Simulation summary

| formula | symmetry | case | method | remark | result | experiment |
|---|---|---|---|---|---|---|
| Au1 Pd1 Sn2 | P-3m1 | - | AM05 | doubtful | mean Fermi velocity ⟨vF⟩ 9.306 10⁵ m/s | - |
| Si1 Sr1 Y1 | I4/mmm | - | PET-OMAD-S (machine-learned potential) | - | shear modulus (VRH average) 27.72 GPa; modulus of elasticity (Hill average) 67.84 GPa; C11 75.47 GPa; C12 25.16 GPa; C13 21.39 GPa; C33 81.70 GPa | - |
| B2 RuAl | Pm-3m | +0.75% biaxial strain in the (110) plane | vdW-DF3-opt2 | - | average volume per atom 13.5 Å³ per atom | unstrained RuAl (Pm-3m): volume = 13.39 Å³/atom (diffraction) |
| Hf1 O6 Ta1 Y1 | P4_2nm | - | r²SCAN | - | static k value 29.0 | - |
| Au1 Ba2 Cu1 | R3m | on the lattice of Ba2CuZn | r²SCAN | - | electron-phonon resistivity at 300 K 34.6 μΩ cm | - |
| Cd2 Hg2 S2 Se1 Te1 | Pm | +2% uniaxial strain along [010] | GGA-PBEsol | - | lowest optical phonon frequency at Γ (imaginary shown as negative) 15.91 cm^-1 | - |
| Al2 Co1 Y1 | Cmcm | +1.5% uniaxial strain along [100] | r²SCAN | - | calculated Eg 0.00 eV | - |
| CaMnSn | P4/nmm | on the lattice of CaRhSn | r²SCAN | - | calculated Eg 0.00 eV | - |
| Ca2AsPS6 | R3 | +1% biaxial strain in the (0001) plane | MACE-MPA-0+D3(BJ) (machine-learned potential) | - | energy relative to the unstrained structure 1.150 meV per atom; average in-plane stress (tensile positive) 0.787 GPa | - |
| Ac1 Na2 S1 Te3 Y1 | Pm | - | rVV10 | - | directionally averaged hole effective mass (harmonic mean) 0.441 m₀ | - |
| Sc3LiAl2 | P4/mmm | - | GGA-PBEsol | - | E_f -0.28 eV per atom | - |
| Bi1 Ga2 Sb5 Sn2 Zn2 | C2 | - | GGA-PBEsol | - | average volume per atom 30.8 Å³ per atom | - |